Calculated properties

Compound  Space group  Case  experiment  Functional  Remark  Result
beta-tungsten  -  -  volume = 16.42 Å³/atom (diffraction)  DFT (r2SCAN)  -  V/N 16.1 Å^3/atom
ordered LiIn0.5Al0.5S0.5Se1.5  P1, #1  -  -  hybrid DFT (HSE06)  -  effective mass of electrons 0.30 mₑ
C4H6O2  P21/c  at 3 GPa  C4H6O2 (P21/c): a = 3.806, b = 10.484, c = 11.629 Å (single crystal, 123 K, single-crystal X-ray diffraction, on the paper's own axes)  HSE06+D3  -  unit cell dimension a 7.695 Å; unit cell dimension b 9.745 Å; unit-cell parameter c 9.503 Å; D_calc 1.611 g/cm³; avg. NN distance r_NN 1.128 Å; shortest C–neighbor distance in the first coordination shell 1.082 Å
Pb2Mg2SSe3  P4mm  at 3 GPa  -  M06-HF  -  calculated electronic band gap 5.94 eV
3R-molybdenum disulfide  R3m, #160  sheared by +2.25% between the [11-20] and [0001] axes  MoS2 (P63/mmc): electron mass = 0.85 m_e (approximate, electron-doped surface layer, density of order 1e13 cm-2, ARPES)  GFN1-xTB (tight binding)  doubtful: it relaxed to a cell whose proportions differ from the given one's by over 8%  effective mass of electrons 0.79 mₑ
Pd3Si  Pm-3m  -  -  SCAN  -  density of states within about 0.2 eV of the Fermi energy 0.269 states/eV per atom; avg. Fermi velocity v_F 2.444 10⁵ m/s
Pb4TaNbO9  P3c1, #158  -  -  MACE-MPA-0 (machine-learned potential)  -  V/N 17.0 Å^3/atom
MgScInAl  Pmmm, #47  -  -  SCAN+rVV10  -  density of states within about 0.2 eV of the Fermi energy 0.312 states/eV per atom; avg. Fermi velocity v_F 7.576 10⁵ m/s
AgLi2IrH6  P-3m1, #164  -  -  DFT (PBEsol)  -  single-crystal elastic constant C13 2.54 GPa; single-crystal elastic constant C33 197.8 GPa; single-crystal elastic constant C44 0.95 GPa; Hill-averaged Poisson ratio 0.331
CsRbNbCl4Br2  I-4m2, #119  under uniaxial strain of +3% in the [001] direction, other dimensions fixed  -  r2SCAN-L  -  density of states within about 0.2 eV of the Fermi energy 1.298 states/eV per atom
Hf4MoGa  P4/mcc, #124  -  -  DFT-LDA  -  density of states within about 0.4 eV of the Fermi energy 0.973 states/eV per atom
ordered Mg0.2Cd0.4Zn0.4O  Cm, #8  -  -  hybrid DFT (HSE06)  -  heat of formation -1.54 eV atom⁻¹